1. Sn3S2Se4 (space group P3m1), -1% strain applied along the [0001] axis: SevenNet-l3i5+D3(BJ) (machine-learned potential) lowest zone-center optical phonon frequency (negative if imaginary) 20.44 1/cm
2. Ta2SiC (space group Imm2), cell parameters taken from W2SiC: DFT-PBEsol lowest zone-center optical phonon frequency (negative if imaginary) 117.3 1/cm
3. Sc4InN5 (space group Immm): DFT-r2SCAN lowest zone-center optical phonon frequency (negative if imaginary) 121.4 1/cm
4. ScMo5 (space group Cmmm): DFT-PBEsol lowest zone-center optical phonon frequency (negative if imaginary) 179.1 1/cm, λe-ph 0.278, electronic mean free path ℓ at room temperature 12.20 nm
5. Ta3Li2 (space group I4/mmm), cell parameters taken from Ta3Cu2: DFT-HSE06 lowest zone-center optical phonon frequency (negative if imaginary) 94.12 1/cm
6. TiMnRhGe (space group F-43m): HSEsol lowest zone-center optical phonon frequency (negative if imaginary) 227.8 1/cm
7. In2GeS (space group R-3m): PET-OMat-S (machine-learned potential) lowest zone-center optical phonon frequency (negative if imaginary) 72.28 1/cm
8. LaScO3 (space group R-3): DFT-PBEsol lowest zone-center optical phonon frequency (negative if imaginary) 127.8 1/cm, direction-averaged optical dielectric constant 4.815, direction-averaged n(0) 2.194, optical birefringence (extraordinary minus ordinary) -0.049 [measured: LaScO3 (Pnma): refractive index 2.11 (film, ellipsometry at 400 nm)]
9. stannite Cu2HgSnS4: N12 lowest zone-center optical phonon frequency (negative if imaginary) 49.56 1/cm
10. In2ZnGeN4 (space group I-4): DFT-HSE06 lowest zone-center optical phonon frequency (negative if imaginary) 140.8 1/cm
11. Co4Ni (space group Immm), +2.4% biaxial strain parallel to (100), zero out-of-plane strain: DFT-PBEsol lowest zone-center optical phonon frequency (negative if imaginary) 112.4 1/cm
12. Nb5Pd (space group Cmmm), (010)-plane biaxial strain: +2%: DFT-HSE06 lowest zone-center optical phonon frequency (negative if imaginary) 95.10 1/cm